Computed values

monoclinic CoCuAu2In2 [No. 12]
functional: PBEsol
DOS within ~0.4 eV of EF: 0.463 states/eV per atom
mixing energy relative to CuAuIn and CoAuIn in the Imma structure: -28.30 meV per atom

trigonal ZrSn2Se6 [No. 164], neutral Zr vacancy defect (Vac_{Zr}), 36-atom supercell
functional: r2SCAN+D3(BJ)
average outward displacement of the defect's nearest neighbors: -0.120 Å
largest host-atom relaxation distance: 0.827 Å

4Hb-TaSe2, substitutional Ni on the Ta site (Ni_{Ta}) (site 2 of 2), site fraction 1/12
functional: r2SCAN
remark: doubtful: it includes the strain energy of another functional's geometry
substitutional energy: 2.7 eV

monoclinic Cu2HfSe3 [No. 11]
functional: LDA
calculated bandgap energy: 0.3 eV

monoclinic Zr2AuAl2 [No. 12]
functional: HSE06
DOS within ~0.4 eV of EF: 0.427 states/eV per atom

tetragonal MgSc2Ru4Al [No. 123], substitutional Ge on the Al site (Ge_{Al}), site fraction 1/4
functional: HSE06
substitutional energy: 0.0 eV

rhombohedral TaBSe [No. 166], ultrathin sheet, 1L
functional: v2-sregTM
DOS within ~0.2 eV of EF: 0.196 states/eV per atom

(100) orthorhombic CuSbSe surface [No. 31], 7.7 Å slab
functional: r2SCAN
mean nearest-neighbour distance: 2.458 Å
slab thickness between the outermost nuclei: 6.094 Å
shortest interatomic distance d_min: 2.369 Å

(110) cubic HfRhCuZn surface [No. 216], 8.7 Å slab
functional: r2SCAN+SOC
remark: doubtful: it includes the strain energy of another functional's geometry
surface energy: 1.6 J/m^2

SrAg5In [I-4m2], (100) surface, 10.8 Å film
functional: r2SCAN+D4
remark: doubtful
DOS within ~0.2 eV of EF: 0.308 states/eV per atom

(001) monoclinic CsAu2F7 surface [No. 15], 12.6 Å slab
functional: PBEsol
surface energy: 0.1 J/m^2

(100) monoclinic MgSnFeF6 surface [No. 5], 5.3 Å slab
functional: AM05
largest single-site spin moment (m_max): 3.622 μB

MoReS2Te2 [Cm]
functional: rVV10
DOS within ~0.4 eV of EF: 0.303 states/eV per atom

paramelaconite (Cu4O3), substitutional Be on the Cu site (Be_{Cu}) (4-fold site), dopant: Be, 6.25%
functional: PBEsol+DMFT
maximum PM-phase persistent d-shell moment: 0.855 μB
instantaneous d-shell moment (maximum over sites): 0.952 μB

Ni2Ge [P-62m]
functional: r2SCAN
formation energy per atom: -0.3 eV per atom
measured: Ni2Ge (Pnma): formation enthalpy = -110.1 kJ/mol, or -0.3804 eV/atom

Cu2MoSe4, substitutional W on the Mo site (W_{Mo}) in a sheet, site fraction 1/4
functional: HSE06
calculated widest band gap in the vicinity of the Fermi level: 1.762 eV
calculated ε(lowest unoccupied) − ε(highest occupied): 1.762 eV

(110) orthorhombic Ta2CN surface [No. 36], 12.4 Å slab
functional: r2SCAN
DOS within ~0.2 eV of EF: 0.433 states/eV per atom

(110) NaCl-type BaPo surface, 7.5 Å slab
functional: r2SCAN+D4+SOC
E_vac − E_VBM: 3.2 eV

tetragonal Yb2H2BrCl [No. 99]
functional: PBEsol
VRH shear modulus G: 24.94 GPa
Hill-averaged Young's modulus: 60.80 GPa
mixing energy relative to YbHCl and YbHBr in the P4/nmm structure: 5.048 meV per atom
Poisson's ratio from the Hill-averaged bulk and shear moduli: 0.219
polycrystalline longitudinal sound velocity: 3.011 km/s
polycrystalline transverse sound velocity: 1.806 km/s

Rb2TeBr6 [I4/m]
functional: PBEsol
calculated bandgap energy: 2.0 eV
measured: Rb2TeBr6 (Fm-3m): optical gap = 2.07 eV (powder, UV-visible absorption edge)

PdAgO2 [P2/m]
functional: r2SCAN
avg. distance from Pd to its 4 NNs: 2.016 Å

TiTaCu [P4/nmm], (100) surface, 8.0 Å film
functional: HSE06
workfunction: 3.6 eV

MgHg2ZnTe4 [R3m], neutral Hg-on-Te antisite (next to 3 Hg and 1 Zn), 32-atom cell
functional: PBEsol
calculated ε(lowest unoccupied) − ε(highest occupied): 0.102 eV

monoclinic VAs4 [No. 15]
functional: SevenNet-0 (machine-learned potential)
bulk modulus B0: 73 GPa

L12 CrPt3 [Pm-3m], Pd substituting for Pt, 1 in 24
functional: PBEsol
DOS within ~0.4 eV of EF: 1.074 states/eV per atom
DOS spin polarization near EF: 61.39 %
total magnetic moment per cell: 20.75 μB
largest single-site spin moment (m_max): 2.695 μB

trigonal SrMn2Sb2 [No. 164], substitutional S on the Sb site (S_{Sb}), site fraction 1/12
functional: r2SCAN
remark: doubtful
total magnetic moment per cell: 0.306 μB
largest single-site spin moment (m_max): 4.352 μB

hexagonal BaPt2Au3 [No. 191], neutral Ba vacancy defect (Vac_{Ba}), 36-atom supercell
functional: AM05
DOS within ~0.4 eV of EF: 0.492 states/eV per atom

(010) orthorhombic Ta5Mo surface [No. 65], 20.8 Å slab
functional: HISS
DOS within ~0.2 eV of EF: 0.915 states/eV per atom

monoclinic ordered In0.125Ga0.875N [No. 6], substitutional Mg on the Ga site (Mg_{Ga}) (site 2 of 7), site fraction 1/14
functional: HLE17
calculated widest band gap in the vicinity of the Fermi level: 2.005 eV
calculated ε(lowest unoccupied) − ε(highest occupied): 0.000 eV

monoclinic Sb4Te2Se [No. 12], substitutional Cl on the Te site (Cl_{Te}) (site 1 of 2), site fraction 1/12
functional: r2SCAN+D3(BJ)
lattice parameter a: 7.359 Å
lattice parameter b: 4.265 Å
c lattice constant: 27.65 Å
average distance from the impurity site to the 3 nearest atoms: 2.986 Å
change in average atomic volume: -0.117 %

La2Au3Zn6 [P31m], neutral Au-on-La antisite, 33-atom cell, from the pure elements
functional: r2SCAN
remark: doubtful
formation enthalpy: 2.5 eV

double perovskite LiLa2MoO6, neutral O vacancy defect (Vac_{O}) (site 3 of 3), 40-atom supercell
functional: HSE06
average outward displacement of the defect's nearest neighbors: 0.066 Å
largest host-atom relaxation distance: 0.231 Å